{"compound": "SnPbLa2O6", "space_group": "R3", "method": "vdW-DF", "average volume per atom [Å^3/atom]": 17.6}
{"compound": "AuSnBi", "space_group": "P3m1", "method": "GGA-PBEsol", "average volume per atom [Å^3/atom]": 26.0}
{"compound": "Bi3Pt4SbSe4", "space_group": "Cm", "method": "BEEF-vdW", "average volume per atom [Å^3/atom]": 24.7}
{"compound": "Ni2CoIrSc4", "space_group": "R-3m", "method": "r2SCAN+rVV10", "average volume per atom [Å^3/atom]": 15.5}
{"compound": "KLiCrO4", "space_group": "I-4", "lab value": "KLiCrO4 (Pna21): volume 15.01 Å³/atom (diffraction)", "method": "HSE", "average volume per atom [Å^3/atom]": 17.6}
{"compound": "Sr2AuP", "space_group": "R3m", "method": "r2SCAN+rVV10", "average volume per atom [Å^3/atom]": 31.2}
{"compound": "Mg5Sb", "space_group": "Cmmm", "method": "GGA-PBEsol", "average volume per atom [Å^3/atom]": 22.5}
{"compound": "Al2TaZr3C2", "space_group": "Cm", "method": "GGA-PBEsol", "average volume per atom [Å^3/atom]": 16.1}
{"compound": "InZnAgS3", "space_group": "P1", "method": "LDA", "average volume per atom [Å^3/atom]": 21.5}
{"compound": "Al4HgZnPt10", "space_group": "Immm", "method": "PET-OMAD-S (machine-learned potential)", "average volume per atom [Å^3/atom]": 14.7}
{"compound": "Ga4Ni3Sr3", "space_group": "R3m", "method": "GGA-PBEsol", "average volume per atom [Å^3/atom]": 20.8}
{"compound": "Al3PdNi2Zr3", "space_group": "P-62m", "method": "PET-OMat-S (machine-learned potential)", "average volume per atom [Å^3/atom]": 16.7}